DFT results

Task: estimate the DFT-LDA result for HfSe2 (R-3m) (at 4 GPa).
Answer: average volume per atom 22.0 Å3/atom

Q: What does PET-OMAD-S (machine-learned potential) give for orthorhombic Al6P5As (No. 21)?
A: The average volume per atom is 20.8 Å3/atom.

Task: estimate the MS-B86bl result for rhombohedral Hf2MgC (No. 160).
Answer: average volume per atom 18.2 Å3/atom

Q: What does HISS give for SrThF6 (Fm-3m)?
A: The average volume per atom is 25.2 Å3/atom.

Task: estimate the MS-B86bl result for orthorhombic Mo2HfN2 (No. 71).
Answer: average volume per atom 11.9 Å3/atom

Q: What does MACE-MPA-0 (machine-learned potential) give for hexagonal Al2ScN3 (No. 187)?
A: The average volume per atom is 11.1 Å3/atom.

Q: What does r²SCAN-L give for orthorhombic AlNi2 (No. 36)?
A: The average volume per atom is 11.8 Å3/atom.

Task: estimate the r2SCAN meta-GGA result for MgCr2O5 (Cmcm).
Answer: average volume per atom 12.4 Å3/atom

Task: estimate the SevenNet-l3i5 (machine-learned potential) result for rhombohedral Sc4HgAs4Se (No. 160) (uniaxial strain ∥ [11-20]: -3%).
Answer: average volume per atom 29.3 Å3/atom

Task: estimate the vdW-DF2 result for monoclinic IrLiRb2I5Br (No. 8).
Answer: average volume per atom 39.2 Å3/atom

Q: What does DFT (PBEsol) give for Sr3Ti2GeO9 (P-3m1)?
A: The average volume per atom is 11.5 Å3/atom.

Task: estimate the DFT (PBEsol) result for tetragonal SnNi5Sb (No. 123).
Answer: average volume per atom 13.7 Å3/atom

Task: estimate the r2SCAN meta-GGA result for orthorhombic Al2ZnO4 (No. 74).
Answer: average volume per atom 9.5 Å3/atom
In the lab, Al2ZnO4 (Fd-3m) shows a volume of 9.44 Å³/atom (diffraction).

Task: estimate the MS2 result for cubic AuScSi (No. 216).
Answer: average volume per atom 19.4 Å3/atom
Measurements on AuScSi (P-6m2) find a volume of 17.42 Å³/atom (diffraction).

Task: estimate the rVV10 result for Ca2CdIBr5 (Cm) (+1.2% uniaxial strain along [010]).
Answer: average volume per atom 32.8 Å3/atom

Task: estimate the rev-vdW-DF2 result for 2H-MoTe2.
Answer: average volume per atom 25.5 Å3/atom
Experiment gives it a volume of 24.96 Å³/atom (diffraction).

Q: What does PET-OMat-S (machine-learned potential) give for FeAsO4 (I41md)?
A: The average volume per atom is 9.9 Å3/atom.
As measured, FeAsO4 (P21/c) has a volume of 12.36 Å³/atom (diffraction).

Task: estimate the PET-MAD-S 1.6 (machine-learned potential) result for tetragonal ordered Ba0.5Sr0.5F2 (No. 129) (superlattice period 2 + 2).
Answer: average volume per atom 17.9 Å3/atom

Task: estimate the HSE06 hybrid DFT result for La2SbSe (C2/m).
Answer: average volume per atom 31.4 Å3/atom

Q: What does r²SCAN+rVV10 give for TiTa5 (C2/m)?
A: The average volume per atom is 17.7 Å3/atom.

Task: estimate the r2SCAN meta-GGA result for tetragonal Ga2InAu (No. 123).
Answer: average volume per atom 19.7 Å3/atom

Q: What does HSEsol give for cubic ZnW3 (No. 223)?
A: The average volume per atom is 14.9 Å3/atom.

Task: estimate the PBEsol+U result for layered LiCoO2 (R-3m).
Answer: average volume per atom 7.8 Å3/atom
In experiments on it, the volume is 8.04 Å³/atom (298 K, diffraction).

Q: What does r2SCAN meta-GGA give for orthorhombic Pd5V (No. 65)?
A: The average volume per atom is 14.7 Å3/atom.

Q: What does DFT (PBEsol) give for tetragonal W4Al (No. 87)?
A: The average volume per atom is 15.5 Å3/atom.

Task: estimate the SevenNet-l3i5 (machine-learned potential) result for orthorhombic WTi3O8 (No. 71).
Answer: average volume per atom 11.1 Å3/atom

Task: estimate the DFT (PBEsol) result for tetragonal ordered Mg0.5Zn0.5SiSb2 (No. 82).
Answer: average volume per atom 28.5 Å3/atom

Task: estimate the MACE-MPA-0 (machine-learned potential) result for BeZn3Te4 (P-43m).
Answer: average volume per atom 28.0 Å3/atom

Task: estimate the r2SCAN meta-GGA result for SrAl2S4 (I422).
Answer: average volume per atom 23.6 Å3/atom

Task: estimate the r2SCAN meta-GGA result for orthorhombic BaO2 (No. 71).
Answer: average volume per atom 18.3 Å3/atom
Measurements on BaO2 (I4/mmm) find a volume of 16.33 Å³/atom (diffraction).

Q: What does rMS-RPBEl give for hexagonal Al9Pt2Sr (No. 191)?
A: The average volume per atom is 19.5 Å3/atom.

Q: What does PET-MAD-S 1.6 (machine-learned potential) give for tetragonal NiTa (No. 129)?
A: The average volume per atom is 14.3 Å3/atom.